HSE run on ordered FrNaTe0.75Se0.25 in I4mm, #107, under uniaxial strain of +2% in the [110] direction finished: calculated energy band gap = 2.38 eV
DD-r2SCANH run on HS2Y in Pmn21, #31 finished: calculated energy band gap = 4.16 eV
HISS+SOC run on ordered AlP0.25As0.5Sb0.25 in Pmm2, #25 finished: calculated energy band gap = 1.60 eV
HSEsol run on MgCdO2 in R-3m finished: calculated energy band gap = 2.82 eV
HSE run on MnGe (manganese monogermanide) in P6/mmm, #191 finished: calculated energy band gap = 0.00 eV; vs experiment: MnGe (P213): band gap = 0 eV (a metal, no gap)
r²SCAN run on Ge2Si in Imm2, #44 finished: calculated energy band gap = 0.74 eV
OFR2 run on MgTiZr2 in P4/mmm, #123 finished: calculated energy band gap = 0.00 eV
GGA-PBEsol run on Mo2NbReSe8 in Pmm2, #25 finished: calculated energy band gap = 0.00 eV
PBEsol+DMFT run on VGa in Cmcm finished: calculated energy band gap = 0.00 eV; vs experiment: VGa (phase not stated): band gap = 0 eV (a metal, no gap)
HSE run on Ca2HfSb4Ta in P2/m, #10 finished: calculated energy band gap = 0.00 eV
HISS run on BaCuSn3 in I4mm, #107 finished: calculated energy band gap = 0.00 eV
HSE run on W3Zn in Pm-3n, #223 finished: calculated energy band gap = 0.00 eV